[r2SCAN+rVV10] TiNbCo6 (space group P4/mmm) (remark: doubtful: it includes the strain energy of another functional's geometry): formation energy from the elements = -0.06 eV/atom
[Tersoff (force field)] SiO2 (space group Pna21), uniaxial [001] strain of +3%: atomic volume = 15.9 A^3/atom; vs experiment: unstrained SiO2 (P3121): volume = 12.56 Å³/atom (diffraction)
[DFT-PBE] Al5GaP6 (space group P31m): atomic volume = 20.9 A^3/atom
[rev-vdW-DF2] MoSnS2Te2 (space group P-6m2), at 1.5 GPa: lattice parameter a = 3.561 Å, c-axis length = 12.47 Å, mass density = 6.475 g/cm³, mean nearest-neighbour distance = 2.678 Å, shortest Mo–neighbor distance in the first coordination shell = 2.730 Å, distance from molybdenum to the furthest atom in its first coordination sphere = 2.730 Å
[DFT-PBE] Y2Hf2O7 pyrochlore, uniaxial [110] strain of +0.5% (remark: doubtful: the differences between the cells may be largely numerical noise or rounding): hole effective mass mh* harmonically averaged over directions = 0.774 mₑ
[DFT (LDA)] RuCoAl2 (space group P4/mmm), [110], [001] shear strain component = +6.75%: density of states within about 0.2 eV of the Fermi energy = 0.574 states/eV per atom, mean Fermi velocity ⟨vF⟩ = 3.824 10⁵ m/s, strain-induced change in total energy = 23.55 meV/atom, τ = 9.343 GPa
[DFT-PBE] 21R-SiC (space group R3m): calculated direct gap Eg,dir = 2.948 eV; vs experiment: SiC (3C, F-43m): smallest direct gap = 6.0 eV (298 K)
[r2SCAN+rVV10] HfPtSi4 (space group Amm2), at 4 GPa: calculated electronic band gap = 0.00 eV
[PET-OMat-S (machine-learned potential)] ScGaZnO4 (space group R3m), uniaxial [11-20] strain of -4.5%: strain-induced change in total energy = 14.08 meV/atom, uniaxial stress (tension positive) = -8.720 GPa
[DFT-PBEsol] TaSe4 (space group P4/mcc): atomic volume = 22.1 A^3/atom
[DFT-r2SCAN] CdSnSTe (space group P4/mmm), at 4 GPa: atomic volume = 24.9 A^3/atom
[PET-OMat-S (machine-learned potential)] Cd3Al2Ge3C2 (space group P-6m2), at a pressure of 3 GPa: atomic volume = 18.7 A^3/atom
[DFT-PBE] Mg2CdZn3O6 (space group Cm): calculated electronic band gap = 0.95 eV
[revTPSS] Ag7In5 (space group Imm2), uniaxial [100] strain of +0.8%: density of states within about 0.4 eV of the Fermi energy = 0.255 states/eV per atom
[DFT-r2SCAN] Sr3ZrTi2O9 (space group P4/mmm), +2% biaxial strain parallel to (110), zero out-of-plane strain: electron effective mass m* = 0.71 mₑ
[DFT-PBE] HfZrS4, isolated sheet, biaxial in-plane strain ε = +3%: electron affinity (EA) = 5.10 eV
[PET-OMat-S+D3(BJ) (machine-learned potential)] 1T-HfSe2 (space group P-3m1): atomic volume = 24.3 A^3/atom
[DFT-PBE] IrNi3 (space group Pmm2): density of states within about 0.2 eV of the Fermi energy = 1.708 states/eV per atom, mean Fermi velocity ⟨vF⟩ = 1.830 10⁵ m/s, spin polarization P close to the Fermi level = -36.63 %, maximum local spin moment = 0.676 Bohr magnetons
[DFT (LDA)] NbWSe3Te (space group P3m1), uniaxial [1-100] strain of -1%: density of states within about 0.2 eV of the Fermi energy = 0.516 states/eV per atom
[DFT (LDA)] PbSiCSn (space group Pmm2): density of states within about 0.2 eV of the Fermi energy = 0.270 states/eV per atom, mean Fermi velocity ⟨vF⟩ = 8.802 10⁵ m/s
[DFT-r2SCAN] Na4Zn4AsP3 (space group P-43m): hole effective mass mh* harmonically averaged over directions = 0.177 mₑ
[DFT-PBEsol] VHfCN (space group R3m), uniaxially strained by +2% along [1-100], zero transverse strain: mean nearest-neighbour distance = 2.143 Å, shortest N–neighbor distance in the first coordination shell = 2.154 Å, distance from nitrogen to the furthest atom in its first coordination sphere = 2.237 Å
[DFT-HSE06] RbFeBr4 (space group P4/mmm): total magnetic moment per atom = 0.00 Bohr magnetons per atom
[DFT-PBE] SnP (space group P63/mmc), started as NiAs type: mass density = 5.590 g/cm³, mean nearest-neighbour distance = 2.816 Å, lattice parameter a = 3.869 Å, c-axis length = 6.860 Å, d_min(Sn–any atom) = 2.816 Å; vs experiment: SnP (GeP type, tetragonal, I4mm): density = 5.68 g/cm³ (high-pressure phase quenched to ambient, powder X-ray diffraction)